Task: estimate the DFT-PBEsol result for cubic perovskite SrSnO₃ (remark: doubtful).
Answer: harmonic mean of the directional hole effective masses 1.011 m_0

Q: What does PET-OMAD-S (machine-learned potential) give for FeSbAs (space group Pmn2₁, #31) (biaxial ε∥ = +1%, (001) plane)?
A: The softest optical mode frequency at q = 0 (negative if unstable) is 91.58 1/cm.

Task: estimate the DFT-PBEsol result for ScSi₂NbTe₈ (space group Cm, #8) (-2.25% [010] uniaxial strain).
Answer: atomic volume 26.5 A^3/atom

Q: What does PET-MAD-S 1.6 (machine-learned potential) give for AlHg (space group P-6m2) (remark: doubtful: it relaxed to a cell whose proportions differ from the given one's by over 8%; without LO-TO splitting)?
A: The highest Γ-point phonon frequency is 238 1/cm.

Q: What does DFT-PBEsol give for orthorhombic perovskite SrZrO₃ (space group Pnma, #62) (+1.5% [010] uniaxial strain)?
A: The E_strain is 2.141 meV per atom and the longitudinal stress in uniaxial tension (+) or compression (−) is 3.391 GPa.

Task: estimate the DFT (r2SCAN) result for BaZnF₄ (space group Cmc2₁, #36) (-0.5% [100] uniaxial strain).
Answer: atomic volume 14.8 A^3/atom
As measured, unstrained BaZnF4 (Cmc21) has a volume of 14.93 Å³/atom (290 K, diffraction).

Q: What does DFT-PBE give for TaCuS2 (space group P63mc)?
A: The theoretical electronic band gap is 0.00 eV.

Q: What does DFT-PBEsol give for Na5NiSC2 (space group P4/mmm)?
A: The highest spin moment of any atom is 0.245 μB.

Q: What does DFT-PBE give for ordered Zr₀.₅Ti₀.₅WSi₂ (space group Pmm2, #25)?
A: The E_f is -0.25 eV/atom.

Task: estimate the DFT-PBEsol result for SnSi₆C₇ (space group R3m, #160) (+2.4% strain along the [0001] axis, no transverse cell relaxation).
Answer: mean nearest-neighbor separation 1.924 Å, minimum first-shell distance around Si 1.870 Å and distance from silicon to the furthest atom in its first coordination sphere 1.930 Å

Q: What does DFT-PBE give for B2 RuSi?
A: The atomic volume is 12.7 A^3/atom.

Q: What does DFT-PBE give for ordered NiSi₀.₂₅Ge₀.₇₅ (space group Pm, #6) (biaxial ε∥ = +3%, (010) plane)?
A: The distance from silicon to the furthest atom in its first coordination sphere is 2.477 Å and the (010) out-of-plane strain is -4.629 %.

Task: estimate the DFT-PBEsol result for VTaC₂ (space group R-3m, #166) (+0.75% [0001] uniaxial strain).
Answer: average DOS within approximately ±0.2 eV of the Fermi level 0.399 states/eV per atom, mean magnitude of the group velocity on the Fermi surface 4.991 10⁵ m/s, E_strain 0.709 meV per atom and longitudinal stress in uniaxial tension (+) or compression (−) 3.648 GPa

Task: estimate the SevenNet-0 (machine-learned potential) result for SnTeO₄ (space group Cmmm, #65).
Answer: atomic volume 13.6 A^3/atom

Task: estimate the DFT (LDA) result for fcc Co.
Answer: atomic volume 10.2 A^3/atom
Measurements on it find a volume of 11.13 Å³/atom (291 K, diffraction).

Task: estimate the hybrid DFT (HSE06) result for an ultrathin sheet of GaSe.
Answer: E_vac − E_CBM 3.65 eV

Q: What does PBE+D3(BJ) give for HfSnS₄ (space group P-3m1, #164) (+1% [11-20] uniaxial strain)?
A: The theoretical electronic band gap is 0.88 eV.

Q: What does PBE+D3 give for trigonal Te (space group P3₁21, #152)?
A: The atomic volume is 32.9 A^3/atom.
In the lab, it shows a volume of 33.94 Å³/atom (diffraction).

Task: estimate the DFT-PBE result for monoclinic KCrF₃.
Answer: net spin moment 0.80 Bohr magnetons per atom

Q: What does PW91 give for NiAl₂ (space group P-3m1, #164) (-1.6% [0001] uniaxial strain)?
A: The average DOS within approximately ±0.2 eV of the Fermi level is 0.410 states/eV per atom.

Task: estimate the DFT-PBE result for Li₄Cd₂CS₂ (space group P4/mmm, #123).
Answer: average DOS within approximately ±0.2 eV of the Fermi level 0.293 states/eV per atom

Task: estimate the DFT-PBEsol result for an ultrathin sheet of InI (in-plane εxx = εyy = -1.6%).
Answer: mean nearest-neighbor separation 3.182 Å, thickness t measured between outermost atomic centres 3.605 Å, minimum first-shell distance around In 3.182 Å and distance from indium to the furthest atom in its first coordination sphere 3.344 Å

Q: What does PET-OMAD-S (machine-learned potential) give for NiSi2 (space group Fm-3m) (-3% uniaxial strain along [001], other dimensions held) (remark: without LO-TO splitting)?
A: The highest Γ-point phonon frequency is 360 1/cm.

Q: What does r²SCAN+D3(BJ) give for moschelite (HgI) (under an applied pressure of 1 GPa)?
A: The electron effective mass m* is 0.19 m_0.